{"compound": "orthorhombic zinc germanium nitride", "space_group": "No. 33", "method": "DFT (LDA)", "remark": "doubtful: it includes the strain energy of another functional's geometry", "formation energy per atom [eV/atom]": -0.6}
{"compound": "Pb2ZrGeO6", "space_group": "Amm2", "method": "optB86b-vdW", "remark": "doubtful: it includes the strain energy of another functional's geometry", "formation energy per atom [eV/atom]": -2.2}
{"compound": "CuSnZn2O4", "space_group": "C2/m", "method": "SevenNet-l3i5 (machine-learned potential)", "formation energy per atom [eV/atom]": -1.1}
{"compound": "trigonal Ga5AlAs6", "space_group": "No. 156", "method": "rSCAN", "formation energy per atom [eV/atom]": -0.5}
{"compound": "Tl2CrMnCl6", "space_group": "P4/mmm", "method": "RPBE", "remark": "doubtful: it includes the strain energy of another functional's geometry", "formation energy per atom [eV/atom]": -1.0}
{"compound": "tetragonal Pb2BiNbO6", "space_group": "No. 123", "method": "WC", "formation energy per atom [eV/atom]": -1.5}
{"compound": "L12 YTl3", "method": "WC", "formation energy per atom [eV/atom]": -0.3}
{"compound": "rhombohedral AgCuCl2", "space_group": "No. 160", "method": "DFT (PBE)", "formation energy per atom [eV/atom]": -0.4}
{"compound": "tetragonal CdCuF4", "space_group": "No. 123", "method": "DFT (r2SCAN)", "remark": "not the ground state; doubtful: it includes the strain energy of another functional's geometry", "formation energy per atom [eV/atom]": -1.9}
{"compound": "rhombohedral Be3CdS2Te2", "space_group": "No. 160", "method": "DFT (PBE)", "formation energy per atom [eV/atom]": -0.5}
{"compound": "tetragonal MnCo4Ni3", "space_group": "No. 115", "method": "MACE-MPA-0 (machine-learned potential)", "formation energy per atom [eV/atom]": 0.0}
{"compound": "monoclinic Mg3CuO4", "space_group": "No. 12", "method": "vdW-DF-C09", "remark": "doubtful: it includes the strain energy of another functional's geometry", "formation energy per atom [eV/atom]": -2.4}
{"compound": "KTiZr2O6", "space_group": "P4/mmm", "method": "DFT (LDA)", "remark": "doubtful: it includes the strain energy of another functional's geometry", "formation energy per atom [eV/atom]": -2.9}
{"compound": "orthorhombic Bi2RuTiO6", "space_group": "No. 25", "method": "DFT (r2SCAN)", "remark": "doubtful: it includes the strain energy of another functional's geometry", "formation energy per atom [eV/atom]": -1.6}
{"compound": "Sn3Si", "space_group": "P3m1", "method": "DFT (PBEsol)", "formation energy per atom [eV/atom]": 0.1}
{"compound": "monoclinic ScGaO3", "space_group": "No. 8", "method": "DFT (PBEsol)", "formation energy per atom [eV/atom]": -2.7}
{"compound": "rhombohedral BiSbTe3", "space_group": "No. 160", "method": "r²SCAN+D3(BJ)", "remark": "doubtful: it includes the strain energy of another functional's geometry", "formation energy per atom [eV/atom]": 0.0}
{"compound": "beta-diniobium nitride", "space_group": "No. 162", "method": "DFT (PBE)", "remark": "doubtful: it includes the strain energy of another functional's geometry", "formation energy per atom [eV/atom]": -1.0, "measured": "formation enthalpy -255.6 kJ/mol (298.15 K, combustion bomb calorimetry)"}
{"compound": "cubic MgSiNi3", "space_group": "No. 221", "method": "SevenNet-l3i5 (machine-learned potential)", "formation energy per atom [eV/atom]": 0.0}
{"compound": "AlB6N7", "space_group": "Fmm2", "method": "SevenNet-l3i5+D3(BJ) (machine-learned potential)", "formation energy per atom [eV/atom]": -1.2}
{"compound": "rhombohedral LaIn3B4O12", "space_group": "No. 155", "method": "SevenNet-l3i5 (machine-learned potential)", "formation energy per atom [eV/atom]": -2.3}
{"compound": "tetragonal AlVSi2S2", "space_group": "No. 99", "method": "DFT (PBE)", "formation energy per atom [eV/atom]": -0.3}
{"compound": "trigonal Co2NiGe6", "space_group": "No. 164", "method": "SevenNet-0 (machine-learned potential)", "formation energy per atom [eV/atom]": -0.2}
{"compound": "monoclinic Pt2PdSi", "space_group": "No. 11", "method": "DFT (PBE)", "formation energy per atom [eV/atom]": -0.4}